DFT results

tetragonal rutile vanadium dioxide, -3.6% uniaxial strain along [001] by DFT-PBEsol → cell volume per atom 9.6 Å³ per atom; vs measured: unstrained VO2 (P42/mnm): volume 9.77 Å³/atom (diffraction)